DFT results

DFT-r2SCAN gives YCoAsO (space group P4/nmm) (remark: the magnetic order is undecided) a net magnetization of 0.14 μ_B/atom.

DFT-r2SCAN predicts that GdFe4Al8 (space group I4/mmm) has a bulk modulus K of 118 GPa.

r2SCAN+rVV10 gives Ti5Si3 (space group P63/mcm) an atomic volume of 15.2 Å³ per atom. When it is measured, the volume is 15.57 Å³/atom (diffraction).

DFT-r2SCAN gives Pb2Ti3O8 (space group C2/m) an atomic volume of 13.9 Å³ per atom.

DFT-r2SCAN predicts that CaCoN (space group P4_2/mmc) has a crystal density of 4.20 g cm⁻³, an energy relative to the most stable decomposition products of -21 meV/atom and a cohesive energy (E_coh) of 4.58 eV atom⁻¹.

DFT-r2SCAN predicts that the (1 0 0) surface plane of Ba4CdSn11O16 (space group Pm) has a specific surface energy of 0.40 J/m2.

DFT-HSE06 gives Tl2Mg2S5 (space group P-3m1) a calculated smallest valence-to-conduction band separation at the same k-point of 1.49 eV.

r2SCAN+U gives Li4NpO5 (space group I4/m) an atomic volume of 9.8 Å³ per atom.